PBE+D3(BJ) predicts that orthorhombic SiS$_2$ in Ibam has a lattice constant a of 5.393 Å, a lattice constant b of 9.556 Å, a lattice constant c of 5.520 Å, a density of 2.153 g/cm³ and a mean distance to the nearest neighbour of 2.139 Å. When it is measured, a = 5.564 Å (structure determination, on the paper's own axes) and the density is 2.02 g/cm³ (orthorhombic).
r²SCAN predicts that hexagonal Mo$_2$NbN$_3$ in P$\bar{6}$m2 has a lattice constant a of 2.877 Å, a lattice constant c of 17.19 Å, a density of 8.806 g/cm³, a mean distance to the nearest neighbour of 2.190 Å, a shortest distance from Nb to its first shell of neighbours of 2.219 Å and a longest distance from Nb to its first shell of neighbours of 2.220 Å.
GGA-PBE gives rhombohedral NbKO$_3$ in R3m (ε_[0001] = +2%, uniaxial) a lattice constant a of 5.718 Å, a lattice constant c of 7.201 Å, a density of 4.398 g/cm³, a mean distance to the nearest neighbour of 2.070 Å, a shortest distance from Nb to its first shell of neighbours of 1.887 Å and a longest distance from Nb to its first shell of neighbours of 1.887 Å. Experimentally, unstrained NbKO3 (Amm2) has a density of 4.59 g/cm³ (298 K).
GGA-PBE gives double perovskite ScLiK$_2$F$_6$ (pressurized to 6 GPa) a lattice constant a of 7.990 Å, a density of 3.179 g/cm³, a mean distance to the nearest neighbour of 2.157 Å and a mean distance from the K site to its 12 nearest neighbours of 2.825 Å.
GGA-PBEsol predicts that tetragonal Co$_2$KSbAs in I4mm (ε_[001] = -1.5%, uniaxial) has a lattice constant a of 3.803 Å, a lattice constant c of 14.06 Å, a density of 5.774 g/cm³, a mean distance to the nearest neighbour of 2.521 Å, a shortest distance from Sb to its first shell of neighbours of 2.468 Å and a longest distance from Sb to its first shell of neighbours of 2.468 Å.
GGA-PBEsol gives Te in P4/mmm a lattice constant a of 3.157 Å, a lattice constant c of 3.136 Å, a density of 6.779 g/cm³ and a mean distance to the nearest neighbour of 3.136 Å. In experiments on Te (hexagonal (trigonal symmetry), P3121), the density is 6.24 g/cm³ (298 K).
GGA-PBEsol gives hexagonal HfSiC$_2$ in P6$_3$mc ((0001) biaxial strain, ε = +1.6%) a lattice constant a of 3.395 Å, a lattice constant c of 10.56 Å, a density of 7.261 g/cm³, a mean distance to the nearest neighbour of 1.951 Å, a shortest distance from Hf to its first shell of neighbours of 2.083 Å and a longest distance from Hf to its first shell of neighbours of 2.223 Å.
GGA-PBEsol predicts that monoclinic ZnMgO$_2$ in C2/m ((001) biaxial strain, ε = -1.5%) has a lattice constant a of 9.802 Å, a lattice constant b of 2.957 Å, a lattice constant c of 5.240 Å, a density of 5.395 g/cm³, a mean distance to the nearest neighbour of 2.089 Å and a shortest distance from Mg to its first shell of neighbours of 2.079 Å.
GGA-PBEsol gives orthorhombic TiZr$_3$O$_8$ in Pmm2 a lattice constant a of 3.536 Å, a lattice constant b of 7.080 Å, a lattice constant c of 5.181 Å, a density of 5.755 g/cm³ and a mean distance to the nearest neighbour of 2.002 Å.
GGA-PBE predicts that trigonal TiSiC$_2$ in P3m1 ((0001) biaxial strain, ε = -1.2%) has a lattice constant a of 3.210 Å, a lattice constant c of 5.224 Å, a density of 3.561 g/cm³, a mean distance to the nearest neighbour of 1.921 Å, a shortest distance from Si to its first shell of neighbours of 1.891 Å and a longest distance from Si to its first shell of neighbours of 1.927 Å.
GGA-PBE predicts that orthorhombic ZrHf$_3$O$_8$ in Amm2 (ε_[001] = +0.5%, uniaxial) has a lattice constant a of 3.596 Å, a lattice constant b of 7.189 Å, a lattice constant c of 10.54 Å, a density of 9.201 g/cm³, a mean distance to the nearest neighbour of 2.064 Å and a shortest distance from O to its first shell of neighbours of 2.059 Å.
GGA-PBEsol predicts that orthorhombic SnHfO$_4$ in Cmmm has a lattice constant a of 6.785 Å, a lattice constant b of 6.835 Å, a lattice constant c of 3.199 Å, a density of 8.085 g/cm³, a mean distance to the nearest neighbour of 2.072 Å and a shortest distance from Hf to its first shell of neighbours of 2.078 Å.
GGA-PBEsol gives PbGeCSi in R3m (at 8 GPa) a lattice constant a of 3.070 Å, a lattice constant c of 24.23 Å, a density of 8.056 g/cm³, a mean distance to the nearest neighbour of 2.145 Å, a shortest distance from Si to its first shell of neighbours of 1.833 Å and a longest distance from Si to its first shell of neighbours of 1.833 Å.
r²SCAN+D3(BJ) predicts that orthorhombic InB$_3$N$_4$ in Imm2 (pressurized to 3 GPa) has a lattice constant a of 2.672 Å, a lattice constant b of 12.42 Å, a lattice constant c of 5.083 Å, a density of 4.004 g/cm³, a mean distance to the nearest neighbour of 1.518 Å and a mean distance from the In site to its 3 nearest neighbours of 1.872 Å.
GGA-PBE gives orthorhombic Ni$_2$GeSi in Pmc2$_1$ (ε_[001] = +1%, uniaxial) a lattice constant a of 3.396 Å, a lattice constant b of 5.743 Å, a lattice constant c of 5.346 Å, a density of 6.947 g/cm³, a mean distance to the nearest neighbour of 2.323 Å and a shortest distance from Si to its first shell of neighbours of 2.295 Å.
GGA-PBE gives RbNaH2O2 in Pm (+3% biaxial strain in the (001) plane) a lattice constant a of 4.423 Å, a lattice constant b of 4.253 Å, a lattice constant c of 6.090 Å, a density of 2.177 g/cm³, a mean distance to the nearest neighbour of 1.504 Å and a shortest distance from Rb to its first shell of neighbours of 2.959 Å.
GGA-PBEsol gives AgInCuSn in Pm (-3% uniaxial strain along [001]) a lattice constant a of 5.615 Å, a lattice constant b of 4.243 Å, a lattice constant c of 6.514 Å, a density of 8.669 g/cm³, a mean distance to the nearest neighbour of 2.695 Å and a shortest distance from Ag to its first shell of neighbours of 2.690 Å.
GGA-PBE predicts that orthorhombic CrGeTe$_2$ in Pnnm has a lattice constant a of 6.799 Å, a lattice constant b of 7.314 Å, a lattice constant c of 4.098 Å, a density of 6.190 g/cm³, a mean distance to the nearest neighbour of 2.873 Å and a shortest distance from Ge to its first shell of neighbours of 2.927 Å.
GGA-PBE predicts that trigonal Al$_2$Sc$_3$BN$_6$ in P3m1 has a lattice constant a of 3.263 Å, a lattice constant c of 15.54 Å, a density of 3.289 g/cm³ and a mean distance to the nearest neighbour of 1.880 Å.
r²SCAN gives hexagonal Sn$_2$W in P6$_2$22 a lattice constant a of 5.199 Å, a lattice constant c of 7.483 Å, a density of 11.98 g/cm³ and a mean distance to the nearest neighbour of 2.906 Å.
GGA-PBEsol gives orthorhombic Ga$_2$AsCl in Pmn2$_1$ ((001) biaxial strain, ε = -2%) a lattice constant a of 3.866 Å, a lattice constant b of 5.594 Å, a lattice constant c of 9.420 Å, a density of 4.072 g/cm³, a mean distance to the nearest neighbour of 2.423 Å and a shortest distance from Cl to its first shell of neighbours of 2.506 Å.
r²SCAN+D3(BJ) predicts that orthorhombic Mo$_3$TaS$_8$ in Imm2 ((010) biaxial strain, ε = +3%) has a lattice constant a of 3.310 Å, a lattice constant b of 24.18 Å, a lattice constant c of 5.737 Å, a density of 5.247 g/cm³, a mean distance to the nearest neighbour of 2.435 Å and a shortest distance from Mo to its first shell of neighbours of 2.430 Å.
DFT-LDA gives tetragonal Fe$_2$BaS$_4$ in I4/m (ε_[001] = -1%, uniaxial) a lattice constant a of 7.286 Å, a lattice constant c of 4.904 Å, a density of 4.813 g/cm³, a mean distance to the nearest neighbour of 2.244 Å, a shortest distance from Fe to its first shell of neighbours of 2.087 Å and a longest distance from Fe to its first shell of neighbours of 2.087 Å.
GGA-PBE predicts that La2FeScO6 in R-3 (+1.5% uniaxial strain along [0001]) (remark: doubtful: the run may have ended in a false, metastable or unconverged electronic or spin state) has a lattice constant a of 5.613 Å, a lattice constant c of 13.61 Å, a density of 6.367 g/cm³, a mean distance to the nearest neighbour of 2.056 Å, a shortest distance from La to its first shell of neighbours of 2.419 Å and a longest distance from La to its first shell of neighbours of 2.419 Å.